Simulation summary

1. (110) Fe₇Pt surface (space group #229), Fe₃Pt termination above 4 Fe: DFT (r2SCAN) E_vac − EF 4.84 eV
2. (100) Y₂Fe₂Si₂C surface (space group #12), a half-occupied layer of Y termination above C: DFT (r2SCAN) E_vac − EF 3.03 eV
3. (010) lanthanum tritelluride surface (space group #63), 2 Te termination above La: r²SCAN+rVV10 E_vac − EF 5.21 eV; vs measured: LaTe3 (Cmcm): work function 4.7 eV (film, 20 nm, (010) face, Kelvin probe force microscopy immediately after exfoliation)
4. (110) Pr₃InO surface (space group #221), a half-occupied layer of Pr termination above PrInO: DFT (r2SCAN) E_vac − EF 2.84 eV
5. (110) Cu₂MgSnTe₄ surface (space group #82), a half-occupied layer of Te termination above CuMg: r²SCAN+rVV10 E_vac − EF 5.27 eV
6. (100) AgAsSeS surface (space group #6), Ag termination above Se: DFT (r2SCAN) E_vac − EF 3.98 eV
7. YNiC2 (space group Amm2), (111) surface, ending in Ni over Y: DFT (r2SCAN) E_vac − EF 3.19 eV
8. (100) La₂₁Fe₈C₁₂Bi₇ surface (space group #225), a half-occupied layer of C termination above La₅Bi₅: DFT (r2SCAN) E_vac − EF 3.10 eV
9. La3Pt3Bi4 (space group I-43d), (211) surface, ending in Bi over La: r²SCAN+rVV10 E_vac − EF 3.44 eV
10. GaMo4Te4Se4 (space group F-43m), (111) surface, ending in Ga over Se: DFT (r2SCAN) E_vac − EF 5.26 eV
11. (10-11) Ca₃Ag₂Al₇ surface (space group #166), a half-occupied layer of Ca termination above Al: DFT (r2SCAN) E_vac − EF 3.06 eV
12. (10-11) HgCdTeSe surface (space group #160), Hg termination above Se: r²SCAN+rVV10 E_vac − EF 3.53 eV
13. (100) La₂InGe₂ surface (space group #127), a half-occupied layer of In termination above Ge: DFT (r2SCAN) E_vac − EF 3.55 eV
14. (10-11) Bi₃In₃S₈ surface (space group #166), Bi termination above In: r²SCAN+rVV10 E_vac − EF 3.05 eV
15. (100) Mg₃Ti₂Al₁₈ surface (space group #227), 2 Al termination above MgAl₄: DFT (r2SCAN) E_vac − EF 4.00 eV
16. Sc2Mg2CuAu2Zn (space group P-4m2), (100) surface, ending in ScMgCuAu over ScMgAuZn: DFT (r2SCAN) E_vac − EF 3.72 eV